DFT (PBEsol) run on cubic FHSr [F4̄3m] (remark: without LO-TO splitting) finished: ω_max(Γ) = 830 1/cm
PET-OMAD-S (machine-learned potential) run on Ag3Zn [Pm-3m] (remark: without LO-TO splitting) finished: ω_max(Γ) = 181 1/cm
Stillinger-Weber (force field) run on Si-XII, [0001] axis strained uniaxially by +1% (remark: without LO-TO splitting) finished: ω_max(Γ) = 540 1/cm; vs experimental value: unstrained Si (diamond cubic, Fd-3m): highest zone-centre phonon = 520 cm⁻¹ (single crystal, micro-Raman)
SevenNet-l3i5 (machine-learned potential) run on Ba2AlTaO6 [P4/mmm] (remark: without LO-TO splitting) finished: ω_max(Γ) = 669 1/cm
PET-OMat-S (machine-learned potential) run on rhombohedral NiSe₂Zn [R3̄m], -2.4% biaxial strain in (0001), no Poisson relaxation (remark: without LO-TO splitting) finished: ω_max(Γ) = 217 1/cm
revPBE run on beta-AlCo (remark: without LO-TO splitting) finished: ω_max(Γ) = 323 1/cm
PET-OMat-S+D3(BJ) (machine-learned potential) run on monoclinic NbP₂Ta [Pc], +1% biaxial strain parallel to (001) (remark: without LO-TO splitting) finished: ω_max(Γ) = 409 1/cm
MACE-MPA-0 (machine-learned potential) run on tetragonal Li₂Se₇SrTa₂ [I4/mmm] (remark: without LO-TO splitting) finished: ω_max(Γ) = 319 1/cm
SevenNet-l3i5 (machine-learned potential) run on rhombohedral AlInO₃ [R3c] (remark: without LO-TO splitting) finished: ω_max(Γ) = 669 1/cm
DFT (PBEsol) run on LiH [Fm-3m], +2% biaxial strain in the (001) plane, other dimensions held (remark: without LO-TO splitting) finished: ω_max(Γ) = 656 1/cm; vs experimental value: unstrained LiH (Fm-3m): highest zone-centre phonon = 590.4 cm⁻¹ (zone-centre TO phonon)
MACE-MPA-0 (machine-learned potential) run on orthorhombic Si₈TaTi₆Zr [Pmm2] (remark: without LO-TO splitting) finished: ω_max(Γ) = 372 1/cm
PET-MAD-S 1.6 (machine-learned potential) run on rhombohedral BiCuTe₂ [R3m] (remark: without LO-TO splitting) finished: ω_max(Γ) = 180 1/cm
DFT (PBEsol) run on wurtzite GeSi [P6₃mc], [11̄00] axis strained uniaxially by -2.25% (remark: doubtful: the cells may be in different spin or electronic states, so their differences needn't come from the stated change; without LO-TO splitting) finished: ω_max(Γ) = 412 1/cm; vs experimental value: Si0.5Ge0.5 (diamond-type random alloy, Fd-3m): highest zone-centre phonon = 490 cm⁻¹ (film, 300 K, Raman scattering)
MACE-MPA-0 (machine-learned potential) run on NaBaTiBiO6 [F-43m] (remark: without LO-TO splitting) finished: ω_max(Γ) = 708 1/cm
PET-MAD-S 1.6 (machine-learned potential) run on monoclinic AlGaIn₄P₆ [Cm] (remark: without LO-TO splitting) finished: ω_max(Γ) = 405 1/cm
DFT (PBEsol) run on Pb2ZrTiO6 [Amm2] (remark: without LO-TO splitting) finished: ω_max(Γ) = 786 1/cm
PET-OMat-S (machine-learned potential) run on orthorhombic HfN₅Ti₃Zr [Imm2] (remark: without LO-TO splitting) finished: ω_max(Γ) = 566 1/cm
SevenNet-0 (machine-learned potential) run on orthorhombic O₈TaVW₂ [Cmm2] (remark: doubtful: it relaxed to a cell whose proportions differ from the given one's by over 8%; without LO-TO splitting) finished: ω_max(Γ) = 702 1/cm
DFT (PBEsol) run on Cu2AgAl [Fm-3m] (remark: without LO-TO splitting) finished: ω_max(Γ) = 248 1/cm
MACE-MPA-0 (machine-learned potential) run on Na2BiAsSnS6 [P3] (remark: without LO-TO splitting) finished: ω_max(Γ) = 317 1/cm
PET-MAD-S 1.6 (machine-learned potential) run on trigonal HfMoN₂ [P3̄m1] (remark: without LO-TO splitting) finished: ω_max(Γ) = 492 1/cm
vdW-DF-C09 run on marcasite-type RuSb₂, -1.2% biaxial strain parallel to (001) (remark: without LO-TO splitting) finished: ω_max(Γ) = 260 1/cm
DFT (PBE) run on rhombohedral Pb₃Sn [R3m] (remark: without LO-TO splitting) finished: ω_max(Γ) = 133 1/cm
DFT (PBEsol) run on CdHgTe2 [P3m1] (remark: without LO-TO splitting) finished: ω_max(Γ) = 142 1/cm
DFT (PBE) run on NiMgZn2 [P4/mmm], on the lattice of NiHgZn2 (remark: without LO-TO splitting) finished: ω_max(Γ) = 187 1/cm
r2SCAN meta-GGA run on B2 CdSr (remark: without LO-TO splitting) finished: ω_max(Γ) = 103 1/cm
DFT (PBE) run on Cd3In [Pm-3m] (remark: without LO-TO splitting) finished: ω_max(Γ) = 109 1/cm
PET-OMAD-S (machine-learned potential) run on hexagonal KLiTe₂ [P6₃/mmc], at p = 1 GPa (remark: without LO-TO splitting) finished: ω_max(Γ) = 206 1/cm
DFT (PBEsol) run on hexagonal CdS [P6₃mc], lattice fixed to that of CdSe (remark: without LO-TO splitting) finished: ω_max(Γ) = 244 1/cm; vs experimental value: CdS (F-43m): highest zone-centre phonon = 246 cm⁻¹ (film, 4.1 nm, 100 K, in situ resonant Raman)
PET-OMat-S (machine-learned potential) run on cubic C₃NTi₄ [Pm3̄m] (remark: without LO-TO splitting) finished: ω_max(Γ) = 595 1/cm
DFT (PBE) run on tetragonal HfO₆SnSr₂ [I4/m] (remark: without LO-TO splitting) finished: ω_max(Γ) = 766 1/cm
DFT (PBE) run on Cu2O [Pn-3m], +2.4% biaxial strain in the (110) plane (remark: without LO-TO splitting) finished: ω_max(Γ) = 618 1/cm; vs experimental value: unstrained Cu2O (cuprite, Pn-3m): highest zone-centre phonon = 605 cm⁻¹ (single crystal, infrared reflectance with Kramers-Kronig transformation)